Within DFT (r2SCAN), a substitutional indium impurity at the aluminum site in a sheet of AlAsSiS (site fraction 1/12) is found to have a calculated maximum gap around the Fermi energy of 2.210 eV and a calculated energy of the lowest unoccupied state relative to the highest occupied state of 2.210 eV. Within hybrid DFT (HSE06), a substitutional platinum impurity at the nickel site in Sc2Ni2O7 [Fd-3m] (site fraction 1/8) is found to have a calculated maximum gap around the Fermi energy of 1.841 eV and a calculated energy of the lowest unoccupied state relative to the highest occupied state of 1.841 eV. Y substituting for Ba in Ba2LaTaO6 [R-3] (1 in 8) was studied in DFT-PBEsol, where its calculated maximum gap around the Fermi energy equals 3.693 eV and its calculated energy of the lowest unoccupied state relative to the highest occupied state equals 0.000 eV. Within DD-r²SCANH, a neutral vacant oxygen site (site 2 of 8) in Mg3Ga2SnO8 [Cm] (28 atoms per supercell) is found to have a calculated maximum gap around the Fermi energy of 3.203 eV and a calculated energy of the lowest unoccupied state relative to the highest occupied state of 3.203 eV. A substitutional lead impurity at the tin site in ordered MgSn0.5Si0.5P2 [I-4] (site fraction 1/8) was studied in DFT-PBEsol, where its calculated maximum gap around the Fermi energy equals 1.348 eV and its calculated energy of the lowest unoccupied state relative to the highest occupied state equals 1.348 eV. Within DFT (r2SCAN), a substitutional europium impurity at the barium site (10-fold site) in BaHBr2 [P2/m] (site fraction 1/8) is found to have a calculated maximum gap around the Fermi energy of 3.036 eV and a calculated energy of the lowest unoccupied state relative to the highest occupied state of 1.973 eV. A neutral vacant nickel site in ScNiAlO4 [Imma] (28 atoms per supercell) was studied in r²SCAN+rVV10 (remark: not the ground state), where its calculated maximum gap around the Fermi energy equals 0.653 eV and its calculated energy of the lowest unoccupied state relative to the highest occupied state equals 0.000 eV. Ga substituting for Si in chalcopyrite ZnSiAs2 [I-42d] (25% Ga) was studied in BEEF-vdW, where its calculated maximum gap around the Fermi energy equals 0.971 eV and its calculated energy of the lowest unoccupied state relative to the highest occupied state equals 0.000 eV. Measurements on undoped ZnSiAs2 (I-42d) find a band gap of 1.7 eV. A substitutional antimony impurity at the selenium site (site 1 of 5) in Mg2Cd4SSe5 [Pm] (site fraction 1/10) was studied in DFT (r2SCAN), where its calculated maximum gap around the Fermi energy equals 0.834 eV and its calculated energy of the lowest unoccupied state relative to the highest occupied state equals 0.000 eV. A neutral Rb vacancy in RbK3Au2P2 [Pm] (32-atom cell) was studied in r²SCAN+D3(BJ), where its calculated maximum gap around the Fermi energy equals 1.145 eV and its calculated energy of the lowest unoccupied state relative to the highest occupied state equals 0.000 eV. TiPtS2Se2 [Pm] was studied in DD-r²SCANH+SOC, where its calculated maximum gap around the Fermi energy equals 0.860 eV and its calculated energy of the lowest unoccupied state relative to the highest occupied state equals 0.860 eV. Within hybrid DFT (HSE06), Br substituting for O (site 2 of 2) in Sc3AlO6 [R-3] (1 in 24) is found to have a calculated maximum gap around the Fermi energy of 4.515 eV, a calculated energy of the lowest unoccupied state relative to the highest occupied state of 1.221 eV, a total magnetic moment per cell of 1 μB and a maximum local spin moment of 0.231 μB. A substitutional tellurium impurity at the antimony site in B5As3Sb2 [C2] (site fraction 1/6) was studied in hybrid DFT (HSE06), where its calculated maximum gap around the Fermi energy equals 1.469 eV and its calculated energy of the lowest unoccupied state relative to the highest occupied state equals 0.000 eV. Within RS-DDH, neutral interstitial silver in NaAgC2 [P4/mmm] (32 atoms per supercell) is found to have a calculated maximum gap around the Fermi energy of 1.192 eV and a calculated energy of the lowest unoccupied state relative to the highest occupied state of 0.000 eV. A substitutional hafnium impurity at the tin site in kesterite-type CZTSe (site fraction 1/4) was studied in AK13, where its calculated maximum gap around the Fermi energy equals 0.591 eV and its calculated energy of the lowest unoccupied state relative to the highest occupied state equals 0.591 eV. In experiments on undoped Cu2ZnSnSe4 (kesterite, I-4), the band gap is 1.05 eV (direct, at zone centre, diffuse reflectance and transmission). Within hybrid DFT (HSE06), a neutral vacant aluminum site in ordered In0.5Al0.5As0.5Sb0.5 [P3m1] (36 atoms per supercell) is found to have a calculated maximum gap around the Fermi energy of 0.274 eV and a calculated energy of the lowest unoccupied state relative to the highest occupied state of 0.000 eV. Within PBEsol0, a neutral Ga-on-In antisite (site 3 of 3) in In3Ga4AsSb6 [P1] (28-atom cell) is found to have a calculated maximum gap around the Fermi energy of 0.831 eV and a calculated energy of the lowest unoccupied state relative to the highest occupied state of 0.831 eV. Within r²SCAN0, the neutral hydrogen interstitial in Ti2VO6 [P4_2/mnm] (36 atoms per supercell) (remark: doubtful) is found to have a calculated maximum gap around the Fermi energy of 2.207 eV. Pb4Hf2Ti2SeO11 [P1] (middle impurity pair) was studied in DD-r²SCANH, where its calculated maximum gap around the Fermi energy equals 3.855 eV and its calculated energy of the lowest unoccupied state relative to the highest occupied state equals 3.855 eV. InGa2P3 [Pm] was studied in hybrid DFT (HSE06), where its calculated maximum gap around the Fermi energy equals 1.955 eV and its calculated energy of the lowest unoccupied state relative to the highest occupied state equals 1.955 eV. Within optB88-vdW, a neutral Se vacancy in BaIn2S2Se2 [Cccm] (28-atom cell) is found to have a calculated maximum gap around the Fermi energy of 1.016 eV and a calculated energy of the lowest unoccupied state relative to the highest occupied state of 1.016 eV. Within rev-vdW-DF2, a substitutional antimony impurity at the tellurium site in MoSeTe [P6_3mc] (doped with 12.5% antimony) (remark: doubtful) is found to have a calculated maximum gap around the Fermi energy of 0.456 eV. A substitutional lithium impurity at the aluminum site in rhombohedral BiAlO3 [R3c] (site fraction 1/8) was studied in hybrid DFT (HSE06), where its calculated maximum gap around the Fermi energy equals 2.613 eV and its calculated energy of the lowest unoccupied state relative to the highest occupied state equals 1.620 eV. K2MgCl2I2 [I4/mmm] was studied in hybrid DFT (HSE06), where its calculated maximum gap around the Fermi energy equals 4.697 eV and its calculated energy of the lowest unoccupied state relative to the highest occupied state equals 4.697 eV. Within DFT (LDA), a substitutional silicon impurity at the tin site in 1T-tin(IV) selenide [P-3m1] (site fraction 1/9) is found to have a calculated maximum gap around the Fermi energy of 0.399 eV and a calculated energy of the lowest unoccupied state relative to the highest occupied state of 0.399 eV. In the lab, undoped SnSe2 (CdI2 type, P-3m1) shows a band gap of 0.97 eV (single crystal, 300 K, indirect, forbidden transitions, optical absorption edge). Within GW (G0W0@r²SCAN), a substitutional gallium impurity at the aluminum site in AlF3 (aluminium fluoride) [Pm-3m] (site fraction 1/16) is found to have a calculated maximum gap around the Fermi energy of 12.44 eV and a calculated energy of the lowest unoccupied state relative to the highest occupied state of 12.44 eV. As measured, undoped AlF3 (R-3c) has a band gap of 11.0 eV (approximate value). Within hybrid DFT (HSE06), HfTi2GeO8 [Immm] is found to have a calculated maximum gap around the Fermi energy of 3.516 eV and a calculated energy of the lowest unoccupied state relative to the highest occupied state of 3.516 eV. Within hybrid DFT (HSE06), a substitutional yttrium impurity at the potassium site in rhombohedral potassium niobium oxide [R3m] (site fraction 1/7) is found to have a calculated maximum gap around the Fermi energy of 3.125 eV and a calculated energy of the lowest unoccupied state relative to the highest occupied state of 0.000 eV. A neutral potassium-on-gold antisite in RbKAuSb [Ama2] (32 atoms per supercell) was studied in hybrid DFT (HSE06), where its calculated maximum gap around the Fermi energy equals 1.090 eV and its calculated energy of the lowest unoccupied state relative to the highest occupied state equals 1.090 eV. Within hybrid DFT (HSE06), In2GaP3 [Cm] is found to have a calculated maximum gap around the Fermi energy of 1.556 eV and a calculated energy of the lowest unoccupied state relative to the highest occupied state of 1.556 eV. Within DFT-PBEsol, a neutral vacant oxygen site (site 1 of 3) in ZnCrPO5 [P-1] (32 atoms per supercell) is found to have a calculated maximum gap around the Fermi energy of 1.109 eV and a calculated energy of the lowest unoccupied state relative to the highest occupied state of 1.109 eV. Within DSH, a neutral S vacancy in MgCdSTe [Pmm2] (32-atom cell) is found to have a calculated maximum gap around the Fermi energy of 2.708 eV and a calculated energy of the lowest unoccupied state relative to the highest occupied state of 2.708 eV.